the niobium titanium oxide NbTiO₄ (P4/mmm, #123) (-0.8% uniaxial deformation along [001]) was studied in LDA, where its calculated E_gap equals 0.00 eV.
the indium yttrium aluminum nitride In₃YAl₂N₆ (Cm, #8) was studied in PBE, where its atomic volume equals 14.5 Å³ per atom.
the Zn-Co compound ZnCo (Pm-3m, #221) was studied in r2SCAN, where its near-Fermi-level density of states (DOS, window half-width ≈ 0.2 eV) equals 1.542 states/eV per atom, its average Fermi velocity equals 2.602 10⁵ m/s, its near-EF spin polarization equals -74.47 % and its max. atomic spin moment ms equals 1.306 Bohr magnetons.
the Be-Ru-Pt compound Be₂RuPt (P4/mmm, #123) (at 8 gigapascals) was studied in r2SCAN+rVV10, where its atomic volume equals 10.5 Å³ per atom.
Within MACE-MPA-0 (machine-learned potential), the copper indium tin oxide CuInSn₂O₆ (Pmm2, #25) (remark: without LO-TO splitting) is found to have a highest phonon wavenumber at q = 0 (without LO–TO splitting) of 606 1/cm.
Al2NP (P-6m2) was studied in r2SCAN, where its calculated E_gap equals 0.00 eV.
Within PBEsol, Ni₃TeO₆ (R3, #146) is found to have an atomic volume of 10.2 Å³ per atom. Measurements on Ni3TeO6 (R3) find a volume of 10.37 Å³/atom (292 K, diffraction).
BaAg2TiSe4 (I222) (+2% biaxial strain in the (001) plane) was studied in PET-MAD-S 1.6 (machine-learned potential), where its energy relative to the unstrained structure equals 4.419 meV atom⁻¹ and its average in-plane stress (σxx + σyy)/2 (tensile > 0) equals 1.302 GPa.
Within WC, the barium indium niobium oxide Ba₄InNbO₈ (C2/m, #12) (at 12 gigapascals) is found to have a calculated direct band gap of 2.795 eV.
Within PBE, the cadmium gallium sulfide CdGa₂S₄ (Fd-3m, #227) is found to have a calculated E_gap of 1.48 eV. Measurements on CdGa2S4 (I-4) find a band gap of 3.44 eV (298 K, direct; nature of gap disputed, absorption).
Ge2SiC (Pmm2) (at 9 GPa) was studied in GFN1-xTB (tight binding), where its atomic volume equals 16.5 Å³ per atom.
the Ru-Co compound Ru₃Co (P-6m2, #187) was studied in PBEsol, where its a equals 2.659 angstrom, its lattice parameter c equals 8.277 angstrom, its theoretical density equals 11.86 g/cm^3 and its mean NN distance equals 2.559 angstrom.